{"formula": "SrO", "sg": "Pm-3m", "xc": "vdW-DF-cx", "E − E_rocksalt [meV per atom]": 363.2}
{"formula": "CdAl2SeTe3", "sg": "P1", "case": "[010] axis strained by +3%, remaining dimensions unchanged", "xc": "PBEsol", "calculated VBM–CBM gap [eV]": 1.6}
{"formula": "TiFeNiAl", "sg": "F-43m", "case": "(001) biaxial strain, ε = +3%", "xc": "PET-OMat-S (machine-learned potential)", "volume [Å³/atom]": 13}
{"formula": "Sn2Se3Te", "sg": "P-6m2", "xc": "MS2", "calculated VBM–CBM gap [eV]": 0.0}
{"formula": "TaNb3Co4Si4", "sg": "P-43m", "xc": "LDA", "volume [Å³/atom]": 14}
{"formula": "SnGe", "sg": "C2/m", "xc": "r2SCAN", "volume [Å³/atom]": 29}
{"formula": "SnPbGe10", "sg": "Cm", "xc": "PBEsol", "N(E) within ~0.4 eV of EF [states/eV per atom]": 0.116, "Voigt–Reuss–Hill shear modulus [GPa]": 32.62, "Hill-averaged Young's modulus [GPa]": 82.33, "highest zone-center phonon frequency of the computed cell [cm-1]": 265.5, "formation energy referenced to the P3m1 phases of SnGe5 and PbGe5 [meV per atom]": 1.304, "polycrystalline Poisson's ratio ν (Hill average)": 0.262}
{"formula": "Pb2ScTaO6", "sg": "P4/mmm", "case": "on the lattice of Pb2AlTaO6", "xc": "r2SCAN", "calculated VBM–CBM gap [eV]": 2.1}
{"formula": "Cd2Mg3ZnS6", "sg": "Cm", "xc": "PBEsol", "volume [Å³/atom]": 23}
{"formula": "VHfTaC3", "sg": "P-3m1", "xc": "TM", "N(E) within ~0.4 eV of EF [states/eV per atom]": 0.335}
{"formula": "IrIn6", "sg": "P4/mmm", "case": "(110) biaxial strain, ε = +1.5%", "xc": "PET-MAD-S 1.6 (machine-learned potential)", "strain energy [meV per atom]": 2.335, "mean in-plane normal stress in the tension-positive convention [GPa]": 1.009}
{"formula": "RbCuO", "sg": "Cmcm", "measured": "RbCuO (I4/m): volume = 22.12 Å³/atom (diffraction)", "xc": "PBEsol", "volume [Å³/atom]": 23}
{"formula": "WMoS2Se2", "sg": "P-6m2", "xc": "BEEF-vdW", "remark": "without LO-TO splitting", "ω_max(Γ) [cm-1]": 413}
{"formula": "Y2ScGaN4", "sg": "R3m", "xc": "PET-OMAD-S+D3(BJ) (machine-learned potential)", "bulk modulus B [GPa]": 188}
{"formula": "BiNbO4", "sg": "I4_1/a", "xc": "LDA", "hole conductivity effective mass (directional harmonic mean) [m0]": 1.281}
{"formula": "MoAgCu2", "sg": "Pmm2", "xc": "LDA", "N(E) within ~0.2 eV of EF [states/eV per atom]": 0.719, "average electron speed at the Fermi level [10⁵ m/s]": 2.994}